First-principles data

With PBE, we obtain for the (100) surface of RuAl2 in I4/mmm (7.9 Å film) a theoretical band gap of 0.00 eV. Experiment gives bulk RuAl2 (Fddd) a band gap of 0.3 eV (polycrystal, 95% dense, Arrhenius fit of resistivity above 500 K).
Calculations on the cubic W3Ni (111) surface in Pm-3m, #221 (11.2 Å film) with optB88-vdW (remark: doubtful: it includes the strain energy of another functional's geometry) yield a surface energy of 2.92 J/m².